DFT results

[an independent-particle absorption spectrum (r²SCAN, shifted to G0W0's gap)] Li3LaSbP (space group P2/m): variation of the optical absorption onset with polarisation = 0.52 eV, photovoltaic efficiency limit for an absorber thickness of 500 nm = 13.1 %, linear absorption coefficient at a wavelength of 1064 nm = 2.60 per μm, Δn(1064 nm) = 0.261, RI at 1064 nm = 3.77, theoretical absorption onset relative to the band gap = 0.43 eV
[PBEsol] Ba3Nb2O7 (space group I4/mmm): V/N = 14.8 Å³ per atom
[r²SCAN+U] Li3UO4 (space group Pm-3m): mass density = 6.65 g/cc
[r²SCAN+rVV10] ScAl3C3 (space group R3m): heat of formation = -0.48 eV per atom
[vdW-DF3-opt2] Ti2S3 (space group R3m) (remark: the magnetic order is undecided): site magnetic moment (max.) = 0.44 μ_B, magnetization = 0.17 T, unsigned degree of spin polarisation at EF = 46 %, energy advantage of parallel spin alignment over the best alternative arrangement = 0.0 meV per magnetic atom
[PBEsol] Li2AgSn2 (space group I41/amd): net magnetization = 0.00 μB/atom
[PBE] CrCoPt2 (space group P4/mmm): V/N = 13.8 Å³ per atom; vs measured: volume 13.66 Å³/atom (diffraction)
[phonons alone in PBEsol, at 300 K] LiPt2Zn (space group P4/mmm): 300 K mean free path of conduction electrons = 33.3 nm
[r2SCAN] Ru2AlSi (space group Fm-3m): V/N = 12.6 Å³ per atom
[r²SCAN+rVV10] Na2CoTe2F (space group P-3m1): difference between the maximum and minimum plasma frequencies = 1.31 eV
[r²SCAN+rVV10] PbInI5 (space group I-4): mass density = 5.29 g/cc, E_coh = 2.47 eV per atom
[r²SCAN with spin-orbit coupling] Ta3Cr2NiSi3 (space group Amm2): average spin splitting at the Fermi level (r2SCAN) = 41 meV
[r2SCAN] PbAl2Te4 (space group I422): ε∞ = 10.90
[r2SCAN] CaNi2Ge2 (space group I4/mmm): heat of formation = -0.56 eV per atom
[a calculation of effective masses (r²SCAN on HSE06's structure, without spin-orbit coupling)] Mg2ScSbO6 (space group R3): direction-averaged hole mass = 4.91 mₑ, conduction-band density of states effective mass = 0.52 mₑ, minimum directional electron effective mass = 0.51 mₑ, electron effective mass in the heaviest direction = 0.61 mₑ, energy of the next band above the CBM at the same k-point, relative to the CBM = 1.40 eV, hole density-of-states effective mass = 14.38 mₑ
[r2SCAN] yttrium monocarbide (YC) (space group C2/m): mass density = 5.08 g/cc, decomposition energy (negative if stable) = 101 meV/atom, E_coh = 6.22 eV per atom, density of states at the Fermi level = 0.26 per eV per atom